DFT results

Calculations on kagome LuMn6Sn6 (under biaxial strain of +2% in the (0001) plane, other dimensions fixed) with WC yield a density of states within about 0.4 eV of the Fermi level of 0.671 states/eV per atom, a spin polarisation near the Fermi level of -16.23 % and a largest spin moment on one atom of 2.461 μB. Experimentally, unstrained LuMn6Sn6 (P6/mmm) has an ordered moment of 2.15 μB (for Mn, 2 K, neutron diffraction).
With PBE, we obtain for zinc-blende ZnS a mean electronic relative permittivity of 5.922, a long-wavelength refractive index (mean over directions) of 2.434 and a birefringence (extraordinary less ordinary index) of 0.000. Experiment gives it an electronic permittivity of 5.13 (cubic) and a refractive index of 2.36 (cubic, polycrystal, at 600 nm, CVD, hot isostatically pressed, multispectral grade). Experiment gives ZnS (wurtzite, P63mc) a size of the birefringence of 0.004 (single crystal, at 1400 nm).